Computed values

formula & space group & system & experiment & functional & volume [Å³ per atom] \\
\hline
Ba$_{3}$SrCo$_{2}$Pd$_{2}$N$_{2}$ & #69 & - & - & r²SCAN & 22.2 \\
CdZnSnO$_{4}$ & #74 & - & - & r2SCAN+rVV10 & 12.6 \\
Co$_{2}$TiAl & #123 & - & - & r²SCAN & 12.3 \\
full-Heusler TaFe$_{2}$Al & - & +2.4% biaxial strain in the (110) plane & - & PET-OMat-S (machine-learned potential) & 13.3 \\
L12 TiPd3 & Pm-3m & - & volume = 13.94 Å³/atom (diffraction) & HSEsol & 14.3 \\
LuScS$_{2}$BrCl & #25 & - & - & rVV10 & 25.7 \\
Al$_{3}$NP$_{2}$ & #21 & - & - & r²SCAN & 16.5 \\
InAlPAs & #25 & +2% biaxial strain in the (001) plane & - & r²SCAN & 24.6 \\
delta1-molybdenum mononitride & - & - & MoN (P63mc): volume = 10.01 Å³/atom (diffraction) & vdW-DF2 & 10.9 \\
ScSiTe$_{3}$ & #162 & - & - & r2SCAN+D3(BJ) & 30.5 \\
InGaB$_{3}$Sb$_{5}$ & #8 & - & - & PBEsol & 22.5 \\
Mg$_{3}$IrNi$_{2}$In$_{3}$ & #189 & - & - & HSE06 & 17.1 \\
La$_{5}$LuIn$_{2}$N$_{2}$ & #139 & - & - & LDA & 24.3 \\
AlBN$_{2}$ & #31 & +1% biaxial strain in the (100) plane & - & PET-OMAD-S (machine-learned potential) & 8.1 \\
ZrSnO$_{4}$ & #65 & - & - & PBEsol & 12.5 \\
Fe$_{2}$Ni$_{3}$Pd & #123 & - & - & PBEsol & 11.4 \\
CdZnSnSe$_{4}$ & #82 & - & - & HSE06 & 27.8 \\
ordered Mg$_{0.4}$Cd$_{0.6}$S & #166 & +1% biaxial strain in the (10-10) plane & - & PBEsol & 19.0 \\
La$_{2}$H$_{2}$Te$_{2}$SeS & #6 & - & - & PBEsol & 25.6 \\
GaAl$_{5}$As$_{6}$ & #156 & - & - & PBEsol & 22.8 \\
MoPt5 & P-62m & - & - & PBEsol & 15.0 \\
SrCaAuCu & #38 & - & - & PBEsol & 25.8 \\
In$_{3}$GaS$_{3}$Se$_{3}$ & #146 & - & - & LDA & 22.2 \\
La$_{2}$PtMgN & #123 & - & - & HSE06 & 21.4 \\